Simulation summary

formula, space group, experiment, method, remark, result
orthorhombic perovskite LaGaO3, -, "a = 5.486, b = 7.764, c = 5.514 Å (diffraction, on the paper's own axes)", hybrid DFT (HSE06), -, unit-cell parameter a 5.509 Å; b-axis length 7.783 Å; c 5.504 Å
pyrite-type MnSe2, -, a = 6.43 Å (cubic), PBE+D3, D3 may have made this false, unit-cell parameter a 6.067 Å
Mn4Nb2O9, P-3c1, "a = 5.329, c = 14.315 Å (diffraction)", r2SCAN+U, -, unit-cell parameter a 5.321 Å; c 14.316 Å
TiOBr, Pmmn, "a = 3.485 Å (short in-plane axis, on the paper's own axes)", r2SCAN+D3, -, unit-cell parameter a 3.483 Å; b-axis length 3.764 Å; c 8.509 Å